{"compound": "fcc La", "space_group": "Fm-3m, No. 225", "method": "r²SCAN", "atomic volume [A^3/atom]": 37, "experiment": "volume = 37.30 Å³/atom (diffraction)"}